First-principles data

Formula, Symmetry, Case, Theory, Remark, Result, expt.
Mg4GaBi, R-3m, "Zn substituting for Mg (10-fold site), 1 in 16", GGA-PBEsol, -, length of lattice vector a 4.620 angstrom; cell parameter along the c axis 23.83 angstrom; avg. dopant–NN distance (10 neighbors) 3.049 angstrom; change in average atomic volume -1.178 %, -
cubic In3ScN4, Pm-3m, "neutral nitrogen vacancy (V_N) (next to 6 In), 32 atoms per supercell, pure elements as reference", PET-OMAD-S (machine-learned potential), -, defect formation enthalpy ΔH_f 1.3 eV, -
tetragonal Cu5Ni(110) surface, P4/mmm, thickness t = 3.6 Å, rSCAN, -, calculated energy band gap 0.0 eV, -
LiC, Immm, -, GGA-PBEsol, -, V/N 12 Å³ per atom, volume = 11.99 Å³/atom (diffraction)
tetragonal Sc2AsPO8, I-4m2, -, GGA-PBEsol, doubtful, average electron effective mass 0.90 m₀, -
FeB-type TiSi(100) surface, Pnma, thickness t = 9.8 Å, vdW-DF-cx, -, work function Φ 2.8 eV, -
rhombohedral BiSbSe3, R3m, "nanosheet, 3-layer stack", PBEsol+D3(BJ), doubtful, E_vac − E_CBM 5.1 eV, -
tetragonal Co6TaTi, P4/mmm, "hafnium-for-tantalum substitution (Hf_Ta), substitution level 1/4", PET-OMAD-S (machine-learned potential), -, substitution energy 0.3 eV, -
hexagonal TiS(11-20) surface, P-6m2, thickness t = 6.4 Å, r2SCAN meta-GGA, doubtful: so small a gap may close between the k-points, calculated energy band gap 0.1 eV, -
rhombohedral BiSbSTe2, R3m, -, PBEsol+D3(BJ), -, calculated lowest direct band-gap energy E_dir 0.384 eV, -
cristobalite SiO2, P41212, -, HSE06@PBE, -, calculated lowest direct band-gap energy E_dir 7.569 eV, "SiO2 (P42/mnm): optical gap = 8.75 eV (single crystal, 290 K, optical absorption threshold)"
luzonite-type InGa3P4, P-43m, -, GFN1-xTB (tight binding), -, V/N 23 Å³ per atom, -
orthorhombic ZrHf3O8, Pmm2, "indium-for-hafnium substitution (In_Hf) (site 2 of 2), substitution level 1/6", r2SCAN+rVV10, doubtful, net magnetic moment of the simulation cell (spin only) 0.021 Bohr magnetons; largest atomic spin magnetic moment 0.003 Bohr magnetons, -
rhombohedral Zn2Cd2MgTe5(11-20) surface, R3m, thickness t = 6.7 Å, HSE06 hybrid DFT, -, E_vac − E_CBM 3.3 eV, -
wurtzite InAs(10-10) surface, -, thickness t = 7.5 Å, PBE0+D3(BJ), -, calculated lowest direct band-gap energy E_dir 2.093 eV, "InAs (wurtzite, P63mc): band gap = 0.44 eV (nanostructure, 300 K, polarized photocurrent spectroscopy)"
C49 TiSi2(100) surface, -, thickness t = 5.3 Å, GGA-PBEsol, -, work function Φ 4.4 eV, TiSi2 (Fddd): work function = 3.95 eV